| Formula | Space group | Case | Method | Remark | Result | observed |
|---|---|---|---|---|---|---|
| C15 Rh2Sm | - | - | HSEsol | 4f moments left out | magnetic moment 0.0 Bohr magnetons per atom | saturation moment per atom 0.177 μB (cubic Laves) |
| MnKCs2F6 | Fm-3m, no. 225 | - | BLYP | - | magnetic moment 0.4 Bohr magnetons per atom | - |
| long-period superstructure epsilon-SnCu3 | - | - | LAK | - | average volume per atom 15 A^3/atom | volume 14.29 Å³/atom (293 K, diffraction) |
| CoFe2O4 | Imma | - | PBE+U | in the model cell's axes, which needn't be the real crystal's | single-crystal elastic constant C11 273 GPa; single-crystal elastic constant C12 107 GPa; single-crystal elastic constant C13 134 GPa; single-crystal elastic constant C33 235 GPa; single-crystal elastic constant C44 72.0 GPa; single-crystal elastic constant C66 49.5 GPa | - |
| hexagonal Fe2P | - | - | HSE06+D3 | - | formation energy from the elements -0.3 eV atom⁻¹ | formation enthalpy -39 kcal/mol (298 K) |
| thio-LISICON Li4GeS4 | - | structure from r2SCAN relaxation | HSE06 with spin-orbit coupling | - | calculated smallest direct gap 3.71 eV | band gap 4.13 eV (orthorhombic) |
| SrHfO3 | Pnma | - | MS2 | - | average volume per atom 14 A^3/atom | - |
| zinc-blende InP | F-43m, no. 216 | - | r²SCANh | - | ε(0) 12 | static permittivity 12.4 (cubic) |
| Nd2Zr2O7 | Fd-3m | - | r²SCAN+D4 | 4f levels left out | calculated band-gap energy 4.1 eV | - |
| B2 CuSc | - | - | SCAN | - | formation energy from the elements -0.3 eV atom⁻¹ | - |
| C14 Al2Hf | P6_3/mmc, no. 194 | - | OFR2 | - | formation energy from the elements -0.5 eV atom⁻¹ | - |
| marcasite-type FeSe2 | Pnnm | - | r²SCAN+D4 | - | isotropic shear modulus 105 GPa; polycrystalline elastic modulus E 246 GPa; isotropic transverse contraction ratio 0.178; single-crystal elastic constant C11 253 GPa; single-crystal elastic constant C12 42.7 GPa; single-crystal elastic constant C13 83.6 GPa | - |
| Ba4Ge3S9Cl2 | P6_3, no. 173 | - | LDA | - | average volume per atom 26 A^3/atom | volume 27.96 Å³/atom (293 K, diffraction) |
| coloradoite (HgTe) | - | - | LDA | - | formation energy from the elements -0.1 eV atom⁻¹ | formation enthalpy -7.6 kcal/mol (298 K) |
| Mg2Si | Fm-3m | - | revPBE+D3 | - | zone-centre transverse optical phonon frequency 308 cm-1 | zone-centre TO phonon 278 cm⁻¹ (infrared absorption maximum) |
| SrC2-I | - | - | HSEsol | - | formation energy from the elements 0.0 eV atom⁻¹ | formation enthalpy -84.5 kJ/mol (tetragonal, 298 K) |